Compound; Symmetry; System; Theory; Remark; Result; measured
Mg4O5Zn; #166; +1.6% biaxial strain in the (0001) plane; PET-OMAD-S (machine-learned potential); -; "average lattice thermal conductivity at 300 K 9.162 W m⁻¹ K⁻¹; lattice thermal conductivity perpendicular to the c axis at 300 K 10.87 W m⁻¹ K⁻¹; κL along the c axis at 300 K 5.753 W m⁻¹ K⁻¹; lattice thermal conductivity (κxx + κyy + κzz)/3 at 300 K with one isotope per element 9.509 W m⁻¹ K⁻¹"; -
HgSeTe4Zn4; #160; -; r²SCAN; doubtful; "average lattice thermal conductivity at 300 K 1.841 W m⁻¹ K⁻¹; κL along the c axis at 300 K 0.805 W m⁻¹ K⁻¹; lattice thermal conductivity (κxx + κyy + κzz)/3 at 300 K with one isotope per element 1.875 W m⁻¹ K⁻¹"; -
NaIrSe2; R-3m; -; r²SCAN; -; "average lattice thermal conductivity at 300 K 5.086 W m⁻¹ K⁻¹; lattice thermal conductivity perpendicular to the c axis at 300 K 6.881 W m⁻¹ K⁻¹; κL along the c axis at 300 K 1.496 W m⁻¹ K⁻¹; lattice thermal conductivity (κxx + κyy + κzz)/3 at 300 K with one isotope per element 5.141 W m⁻¹ K⁻¹"; -
wurtzite boron arsenide; -; -; r²SCAN; -; "average lattice thermal conductivity at 300 K 1070 W m⁻¹ K⁻¹; lattice thermal conductivity perpendicular to the c axis at 300 K 1155 W m⁻¹ K⁻¹; κL along the c axis at 300 K 900.1 W m⁻¹ K⁻¹; lattice thermal conductivity (κxx + κyy + κzz)/3 at 300 K with one isotope per element 1234 W m⁻¹ K⁻¹"; "BAs (F-43m): thermal conductivity 1200 W/(m K) (300 K); BAs (zincblende, F-43m): thermal conductivity 1180 W/(m K) (single crystal, 298 K, isotopically pure 11B, highest of many spots, time-domain thermoreflectance), thermal conductivity 1300 W/(m K) (single crystal, 298 K)"
zinc-blende indium nitride; -; -2.4% biaxial strain in the (001) plane; PET-OMAD-S+D3(BJ) (machine-learned potential); -; "average lattice thermal conductivity at 300 K 96.63 W m⁻¹ K⁻¹; lattice thermal conductivity perpendicular to the c axis at 300 K 93.54 W m⁻¹ K⁻¹; κL along the c axis at 300 K 102.8 W m⁻¹ K⁻¹; lattice thermal conductivity (κxx + κyy + κzz)/3 at 300 K with one isotope per element 97.45 W m⁻¹ K⁻¹"; unstrained InN (P63mc): thermal conductivity 1.2 W/(cm K), thermal conductivity 120 W/(m K) (295 K)
AlGaN2; #166; -; GGA-PBEsol; doubtful; "average lattice thermal conductivity at 300 K 18.01 W m⁻¹ K⁻¹; lattice thermal conductivity perpendicular to the c axis at 300 K 18.00 W m⁻¹ K⁻¹; κL along the c axis at 300 K 18.02 W m⁻¹ K⁻¹; lattice thermal conductivity (κxx + κyy + κzz)/3 at 300 K with one isotope per element 18.13 W m⁻¹ K⁻¹"; -
CaMgTe2; #115; -; PET-OMat-S (machine-learned potential); -; "average lattice thermal conductivity at 300 K 3.086 W m⁻¹ K⁻¹; lattice thermal conductivity perpendicular to the c axis at 300 K 3.671 W m⁻¹ K⁻¹; κL along the c axis at 300 K 1.914 W m⁻¹ K⁻¹; lattice thermal conductivity (κxx + κyy + κzz)/3 at 300 K with one isotope per element 3.144 W m⁻¹ K⁻¹"; -
B2NP; #122; -1% uniaxial strain along [100]; PET-OMAD-S (machine-learned potential); -; "average lattice thermal conductivity at 300 K 210.2 W m⁻¹ K⁻¹; lattice thermal conductivity perpendicular to the c axis at 300 K 223.5 W m⁻¹ K⁻¹; κL along the c axis at 300 K 183.5 W m⁻¹ K⁻¹; lattice thermal conductivity (κxx + κyy + κzz)/3 at 300 K with one isotope per element 225.4 W m⁻¹ K⁻¹"; -
CdHg3MgTe5; #160; -; r²SCAN; doubtful; "average lattice thermal conductivity at 300 K 1.145 W m⁻¹ K⁻¹; lattice thermal conductivity perpendicular to the c axis at 300 K 1.335 W m⁻¹ K⁻¹; κL along the c axis at 300 K 0.765 W m⁻¹ K⁻¹; lattice thermal conductivity (κxx + κyy + κzz)/3 at 300 K with one isotope per element 1.151 W m⁻¹ K⁻¹"; -
4H-tin disulfide; -; +1% biaxial strain in the (0001) plane; PET-MAD-S 1.6+D3(BJ) (machine-learned potential); -; "average lattice thermal conductivity at 300 K 8.277 W m⁻¹ K⁻¹; lattice thermal conductivity perpendicular to the c axis at 300 K 11.76 W m⁻¹ K⁻¹; κL along the c axis at 300 K 1.320 W m⁻¹ K⁻¹; lattice thermal conductivity (κxx + κyy + κzz)/3 at 300 K with one isotope per element 8.447 W m⁻¹ K⁻¹"; SnS2 (P-3m1): thermal conductivity 3.45 W/(m K) (nanostructure, 16 nm, in the basal plane, 295 K, microfabricated thermoelectric measurement platform)
GeSc2Se4; #227; -; r²SCAN; doubtful; "average lattice thermal conductivity at 300 K 1.558 W m⁻¹ K⁻¹; lattice thermal conductivity (κxx + κyy + κzz)/3 at 300 K with one isotope per element 1.567 W m⁻¹ K⁻¹"; -
Mg2OS; #59; at 6 GPa; PET-OMat-S (machine-learned potential); -; "average lattice thermal conductivity at 300 K 11.79 W m⁻¹ K⁻¹; lattice thermal conductivity (κxx + κyy + κzz)/3 at 300 K with one isotope per element 12.26 W m⁻¹ K⁻¹"; -
S3SeZn4; #156; -; PET-MAD-S 1.6 (machine-learned potential); -; "average lattice thermal conductivity at 300 K 19.70 W m⁻¹ K⁻¹; lattice thermal conductivity perpendicular to the c axis at 300 K 20.91 W m⁻¹ K⁻¹; κL along the c axis at 300 K 17.27 W m⁻¹ K⁻¹; lattice thermal conductivity (κxx + κyy + κzz)/3 at 300 K with one isotope per element 20.79 W m⁻¹ K⁻¹"; -
Mg2S3Zn; #193; -; PET-OMAD-S (machine-learned potential); -; "average lattice thermal conductivity at 300 K 4.449 W m⁻¹ K⁻¹; lattice thermal conductivity perpendicular to the c axis at 300 K 3.966 W m⁻¹ K⁻¹; κL along the c axis at 300 K 5.415 W m⁻¹ K⁻¹; lattice thermal conductivity (κxx + κyy + κzz)/3 at 300 K with one isotope per element 4.576 W m⁻¹ K⁻¹"; -
MgPbSeTe; #160; -; PET-MAD-S 1.6 (machine-learned potential); doubtful; "average lattice thermal conductivity at 300 K 1.094 W m⁻¹ K⁻¹; lattice thermal conductivity perpendicular to the c axis at 300 K 1.087 W m⁻¹ K⁻¹; κL along the c axis at 300 K 1.107 W m⁻¹ K⁻¹; lattice thermal conductivity (κxx + κyy + κzz)/3 at 300 K with one isotope per element 1.097 W m⁻¹ K⁻¹"; -
YInCu2O4; P-3m1; 1 + 1 superlattice; GGA-PBEsol; -; "average lattice thermal conductivity at 300 K 10.15 W m⁻¹ K⁻¹; lattice thermal conductivity perpendicular to the c axis at 300 K 10.35 W m⁻¹ K⁻¹; κL along the c axis at 300 K 9.743 W m⁻¹ K⁻¹; lattice thermal conductivity (κxx + κyy + κzz)/3 at 300 K with one isotope per element 10.23 W m⁻¹ K⁻¹"; -
SnGe2STe2; P3m1; -; GGA-PBEsol; doubtful; "average lattice thermal conductivity at 300 K 1.543 W m⁻¹ K⁻¹; lattice thermal conductivity perpendicular to the c axis at 300 K 1.696 W m⁻¹ K⁻¹; κL along the c axis at 300 K 1.236 W m⁻¹ K⁻¹; lattice thermal conductivity (κxx + κyy + κzz)/3 at 300 K with one isotope per element 1.555 W m⁻¹ K⁻¹"; -
Al4GaN5; #82; at 10 GPa; PET-MAD-S 1.6 (machine-learned potential); -; "average lattice thermal conductivity at 300 K 121.4 W m⁻¹ K⁻¹; lattice thermal conductivity perpendicular to the c axis at 300 K 125.9 W m⁻¹ K⁻¹; κL along the c axis at 300 K 112.3 W m⁻¹ K⁻¹; lattice thermal conductivity (κxx + κyy + κzz)/3 at 300 K with one isotope per element 126.6 W m⁻¹ K⁻¹"; -
AlBN2; #115; -; PET-OMAD-S (machine-learned potential); -; "average lattice thermal conductivity at 300 K 119.0 W m⁻¹ K⁻¹; lattice thermal conductivity perpendicular to the c axis at 300 K 137.7 W m⁻¹ K⁻¹; κL along the c axis at 300 K 81.43 W m⁻¹ K⁻¹; lattice thermal conductivity (κxx + κyy + κzz)/3 at 300 K with one isotope per element 122.1 W m⁻¹ K⁻¹"; -
AlGa2InO6; #148; at 5 GPa; PET-OMat-S+D3(BJ) (machine-learned potential); -; "average lattice thermal conductivity at 300 K 7.332 W m⁻¹ K⁻¹; lattice thermal conductivity perpendicular to the c axis at 300 K 7.124 W m⁻¹ K⁻¹; κL along the c axis at 300 K 7.748 W m⁻¹ K⁻¹; lattice thermal conductivity (κxx + κyy + κzz)/3 at 300 K with one isotope per element 7.351 W m⁻¹ K⁻¹"; -
AgCuAl2S4; I-4; -; GGA-PBEsol; doubtful; "average lattice thermal conductivity at 300 K 2.654 W m⁻¹ K⁻¹; κL along the c axis at 300 K 2.391 W m⁻¹ K⁻¹; lattice thermal conductivity (κxx + κyy + κzz)/3 at 300 K with one isotope per element 2.664 W m⁻¹ K⁻¹"; -
hexagonal diamond silicon; #194; -1.5% biaxial strain in the (10-10) plane; PET-OMAD-S (machine-learned potential); -; "average lattice thermal conductivity at 300 K 90.04 W m⁻¹ K⁻¹; lattice thermal conductivity perpendicular to the c axis at 300 K 91.25 W m⁻¹ K⁻¹; κL along the c axis at 300 K 87.60 W m⁻¹ K⁻¹; lattice thermal conductivity (κxx + κyy + κzz)/3 at 300 K with one isotope per element 94.33 W m⁻¹ K⁻¹"; unstrained Si (Fd-3m): thermal conductivity 150 W/(m K) (bulk), thermal conductivity 149 W/(m K) (from heat flux at 100 K/cm gradient), thermal conductivity 156 W/(m K) (300 K, bulk)
KF; Fm-3m; -; r²SCAN; -; "average lattice thermal conductivity at 300 K 6.674 W m⁻¹ K⁻¹; lattice thermal conductivity (κxx + κyy + κzz)/3 at 300 K with one isotope per element 6.734 W m⁻¹ K⁻¹"; thermal conductivity 7.07 W/(m K) (273 K)
Mg3O5Zn2; #139; +5.4% shear strain between [001] and [100]; r²SCAN; -; "average lattice thermal conductivity at 300 K 12.65 W m⁻¹ K⁻¹; lattice thermal conductivity perpendicular to the c axis at 300 K 13.99 W m⁻¹ K⁻¹; lattice thermal conductivity (κxx + κyy + κzz)/3 at 300 K with one isotope per element 12.91 W m⁻¹ K⁻¹"; -
barium triselenide; #113; -; PET-MAD-S 1.6 (machine-learned potential); -; "average lattice thermal conductivity at 300 K 0.897 W m⁻¹ K⁻¹; lattice thermal conductivity perpendicular to the c axis at 300 K 0.905 W m⁻¹ K⁻¹; κL along the c axis at 300 K 0.880 W m⁻¹ K⁻¹; lattice thermal conductivity (κxx + κyy + κzz)/3 at 300 K with one isotope per element 0.900 W m⁻¹ K⁻¹"; thermal conductivity 1.07 W/(m K) (polycrystal, 295 K, total thermal conductivity of a semiconductor)
GeO4Ti; #119; -2.4% biaxial strain in the (001) plane; PET-OMAD-S+D3(BJ) (machine-learned potential); -; "average lattice thermal conductivity at 300 K 15.16 W m⁻¹ K⁻¹; lattice thermal conductivity perpendicular to the c axis at 300 K 17.97 W m⁻¹ K⁻¹; κL along the c axis at 300 K 9.536 W m⁻¹ K⁻¹; lattice thermal conductivity (κxx + κyy + κzz)/3 at 300 K with one isotope per element 15.31 W m⁻¹ K⁻¹"; -
pyrite platinum pernitride; -; -; PET-MAD-S 1.6 (machine-learned potential); -; "average lattice thermal conductivity at 300 K 243.9 W m⁻¹ K⁻¹; lattice thermal conductivity (κxx + κyy + κzz)/3 at 300 K with one isotope per element 267.0 W m⁻¹ K⁻¹"; -
CaCd2Sb2; #164; at 8 GPa; PET-OMAD-S (machine-learned potential); doubtful; "average lattice thermal conductivity at 300 K 1.948 W m⁻¹ K⁻¹; lattice thermal conductivity perpendicular to the c axis at 300 K 2.021 W m⁻¹ K⁻¹; κL along the c axis at 300 K 1.803 W m⁻¹ K⁻¹; lattice thermal conductivity (κxx + κyy + κzz)/3 at 300 K with one isotope per element 1.957 W m⁻¹ K⁻¹"; CaCd2Sb2 (P-3m1) at ambient pressure: thermal conductivity 1.06 W/(m K) (295 K, less the electrons' part, measured total less a negligible Wiedemann-Franz part)
AlGaInN3; #156; -1% biaxial strain in the (11-20) plane; PET-OMat-S (machine-learned potential); -; "average lattice thermal conductivity at 300 K 63.23 W m⁻¹ K⁻¹; lattice thermal conductivity perpendicular to the c axis at 300 K 73.40 W m⁻¹ K⁻¹; κL along the c axis at 300 K 42.90 W m⁻¹ K⁻¹; lattice thermal conductivity (κxx + κyy + κzz)/3 at 300 K with one isotope per element 64.95 W m⁻¹ K⁻¹"; -
As2GaIn; #156; -; PET-MAD-S 1.6 (machine-learned potential); -; "average lattice thermal conductivity at 300 K 14.38 W m⁻¹ K⁻¹; lattice thermal conductivity perpendicular to the c axis at 300 K 15.67 W m⁻¹ K⁻¹; κL along the c axis at 300 K 11.82 W m⁻¹ K⁻¹; lattice thermal conductivity (κxx + κyy + κzz)/3 at 300 K with one isotope per element 14.49 W m⁻¹ K⁻¹"; In0.5Ga0.5As (alloy, F-43m): thermal conductivity 0.05 W/(cm K) (polycrystal, lattice part, minimum of the alloy series)
SiSn; #187; +2% biaxial strain in the (0001) plane; PET-OMAD-S (machine-learned potential); -; "average lattice thermal conductivity at 300 K 32.35 W m⁻¹ K⁻¹; lattice thermal conductivity perpendicular to the c axis at 300 K 33.95 W m⁻¹ K⁻¹; κL along the c axis at 300 K 29.15 W m⁻¹ K⁻¹; lattice thermal conductivity (κxx + κyy + κzz)/3 at 300 K with one isotope per element 37.64 W m⁻¹ K⁻¹"; -
rhombohedral bismuth telluride; #166; -; PET-OMAD-S+D3(BJ) (machine-learned potential); -; "average lattice thermal conductivity at 300 K 2.865 W m⁻¹ K⁻¹; lattice thermal conductivity perpendicular to the c axis at 300 K 2.853 W m⁻¹ K⁻¹; κL along the c axis at 300 K 2.888 W m⁻¹ K⁻¹; lattice thermal conductivity (κxx + κyy + κzz)/3 at 300 K with one isotope per element 2.891 W m⁻¹ K⁻¹"; thermal conductivity 1.6 W/(m K) (lattice part, approximate), thermal conductivity 1.45 W/(m K) (in the basal plane, lattice part), thermal conductivity 0.7 W/(m K) (along c, 300 K, lattice part)